DFT results

TiZr2MoN4 (Cmmm, no. 65) was studied in DFT (LDA), where its calculated band gap equals 0.0 eV. ZnMg2O3 (I4/mmm, no. 139) (-0.8% axial strain in the [001] direction) was studied in AM05, where its calculated band gap equals 2.5 eV. Within PBEsol+DMFT, Ti2W2CN (I-4m2) is found to have a calculated band gap of 0.0 eV. Al3As2Sb (I-4m2, no. 119) (biaxial ε_∥ = +1.5%, (110) plane) was studied in DFT-r2SCAN, where its calculated band gap equals 1.3 eV. ordered Cd0.5Hg0.5Se0.75S0.25 (C2, no. 5) was studied in DFT-HSE06, where its calculated band gap equals 0.8 eV. ordered Zn0.5Cd0.5S0.5Se0.5 (Cm, no. 8) was studied in DFT-r2SCAN, where its calculated band gap equals 1.6 eV. Experimentally, Zn0.5Cd0.5S0.5Se0.5 (wurtzite, P63mc) has a band gap of 2.43 eV (film, 300 K, optical transmission). Within GW (G₀W₀@HSE06), scheelite-type WBaO4 (biaxial ε_∥ = -3%, (001) plane) is found to have a calculated band gap of 7.5 eV. IrSCl (P3m1, no. 156) was studied in HSE06+D3, where its calculated band gap equals 2.8 eV.